Simulation summary

We ran HSE06 hybrid DFT on a Pb3S2Se(11-20) slab (P-3m1) (thickness t = 6.3 Å) (remark: doubtful) and found that its WF is 4.40 eV.
When neutral hafnium on the titanium site (Hf_Ti) (site 1 of 2) in ordered Hf0.25Ti0.75O2 (Cmmm) (vs. pure elements, 24 atoms/cell) is calculated with WC (remark: doubtful: it includes the strain energy of another functional's geometry), the formation energy E_f is -1.16 eV.
We ran GGA-PBEsol on a neutral Pt-on-Zn antisite in PtZnGa2Al2 (R3m) (24-atom cell, from the pure elements) and found that its formation energy E_f is -2.42 eV.
When tungsten titanium oxide (WTiO4) (Pmma) is calculated with DFT-LDA, the electronic density of states near the Fermi level (within about 0.4 eV) is 0.348 states/eV per atom.
When a neutral oxygen vacancy (V_O) (site 2 of 3) in SnSi2O6 (C2) (vs. pure elements, 36 atoms/cell) is calculated with BLYP (remark: doubtful: it includes the strain energy of another functional's geometry), the formation energy E_f is 5.05 eV.
We ran CHGNet 0.3.0+D3(BJ) (machine-learned potential) on an isolated sheet of ordered WS1.5Se0.5 (C2/m) (1L nanosheet) and found that its cleavage energy is 0.51 J m⁻².
When ordered Cs0.5K0.5Pt2Se3 (R3m) is calculated with DFT-LDA, the orientationally averaged effective hole mass (harmonic average) is 0.990 mₑ.
When Al4AsPS3 (P-6m2) is calculated with GGA-PBE, the mean atomic volume is 19.7 Å³/atom.
When an isolated sheet of MoSeTe (Pmn2_1) (layer count 2) is calculated with DFT-LDA (remark: doubtful), the electron affinity is 5.09 eV.
When a thin (110)-oriented layer of magnesium silicide (Mg2Si) (approximately 11 Å thick, with Be on the outermost Mg sites) is calculated with GGA-PBE, the WF is 4.95 eV.
When the (11-20) surface plane of LiRh intermetallic (P-6m2) (thickness t = 6.6 Å) is calculated with GGA-PBE (remark: doubtful: it includes the strain energy of another functional's geometry), the surface formation energy is 1.54 J m⁻².
When neutral sulfur on the tellurium site (S_Te) (site 1 of 2) in ordered PbS0.25Se0.25Te0.5 (Pmm2) (vs. pure elements, 32 atoms/cell) is calculated with GGA-PBEsol, the formation energy E_f is -0.28 eV.
We ran SevenNet-l3i5 (machine-learned potential) on CoFeMo3CrB4 (Pm) and found that its bulk modulus B_0 is 296 GPa.
When O substituting for F (4-fold site) in MgCdF4 (Cmmm) (under +1.5% of biaxial strain in the (010) plane ({110} on the underlying tetragonal axes), 6.25% O) is calculated with GGA-PBEsol, the total spin magnetic moment of the cell is 1 μ_B and the largest atomic spin magnetic moment is 0.821 μ_B.
We ran GGA-PBE on an isolated sheet of Pt3Se4Te2 (P3m1) (layer count 2) (remark: doubtful) and found that its electronic density of states near the Fermi level (within about 0.2 eV) is 0.262 states/eV per atom.
We ran PET-OMAD-S+D3(BJ) (machine-learned potential) on B1 AgCl and found that its mean atomic volume is 19.3 Å³/atom. When AgCl (Fm-3m) is measured, the volume is 21.33 Å³/atom (diffraction).
When Sc substituting for Nb in NbCu (P63/mmc) (1 in 16) is calculated with GGA-PBEsol, the cell parameter a is 4.000 Å, the lattice constant c is 4.654 Å, the doped-site bond distance d_avg, averaged over the 6 nearest neighbours is 2.621 Å and the relative change in mean atomic volume is 0.709 %.
We ran GGA-PBEsol on a neutral Si-on-Sn antisite in SnSi4C5 (R3m) (40-atom cell, from the pure elements) (remark: doubtful: it includes the strain energy of another functional's geometry) and found that its formation energy E_f is -3.32 eV.
When the (0 0 1) surface plane of tungsten germanide (WGe2) (I4/mmm) (thickness t = 4.1 Å) is calculated with SevenNet-0 (machine-learned potential), the surface formation energy is 0.69 J m⁻².
When platinum at the cobalt position (Pt_Co) in L21 InCo2Fe (1 out of 16) is calculated with GGA-PBEsol (remark: doubtful: the average over energy may be far from the value at the Fermi level itself, and can even change the other way), the electronic density of states near the Fermi level (within about 0.4 eV) is 0.613 states/eV per atom and the spin polarization ratio near the Fermi energy is -34.11 %.
When molybdenum at the vanadium position (Mo_V) in lithium copper vanadium sulfide (Li2CuVS4) (P-42m) (1 out of 4) is calculated with GGA-PBE, the calculated largest gap near E_F is 1.135 eV and the calculated occupied-unoccupied gap is 0.079 eV.
We ran GGA-PBE on a D019 SnMg3(0001) slab (thickness t = 5.1 Å) and found that its electronic density of states near the Fermi level (within about 0.2 eV) is 0.537 states/eV per atom.
When the (100) surface of SnMgO2 (P4/nmm) (7.8 Å film) is calculated with GGA-PBE, the WF is 4.41 eV.
When In2PAs (P1) is calculated with RPBE (remark: doubtful: the gap is so narrow that the bands may be inverted), the orientationally averaged effective hole mass (harmonic average) is 0.051 mₑ.
When the (0 1 0) surface plane of sodium manganese chloride (Na2MnCl4) (Pbam) (thickness t = 18.1 Å) is calculated with GGA-PBE, the mean NN distance is 2.595 Å, the vertical distance between the film's topmost and bottommost nuclei is 16.67 Å and the smallest interatomic separation is 2.446 Å.
We ran GGA-PBE on neutral interstitial fluorine (F_i) in alpha-BeSO4 (30-atom simulation cell) and found that its total spin magnetic moment of the cell is 1 μ_B and its largest atomic spin magnetic moment is 0.190 μ_B.
We ran r²SCAN+rVV10 on the (110) surface of zinc-blende AlAs (F-43m) (10.1 Å film) (remark: doubtful: it includes the strain energy of another functional's geometry) and found that its surface formation energy is 0.98 J m⁻².
When phosphorus at the tellurium position (P_Te) (site 2 of 3) in Pb6SeTe5 (P-1) (1 out of 10) is calculated with GGA-PBE, the ΔE_sub is 1.51 eV.
We ran GGA-PBEsol on a sheet of Al2Ga2Te2SeS and found that its mixing energy relative to isostructural Al4Te2SeS and Ga4Te2SeS sheets is -17.80 meV per atom.
When a Li2CN2(1 0 0) slab (I4/mmm) (thickness t = 5.6 Å) is calculated with PBE0@PBE, the electron affinity is 0.98 eV.
When the (11-20) surface of MgHgSeTe (R3m) (6.7 Å film) is calculated with r2SCAN meta-GGA, the surface formation energy is 0.31 J m⁻².
When the (1 1 0) surface plane of Fe2PtNi3 intermetallic (P4/mmm) (thickness t = 5.4 Å) is calculated with GGA-PBEsol, the total magnetic moment per atom is 1.36 μB/atom.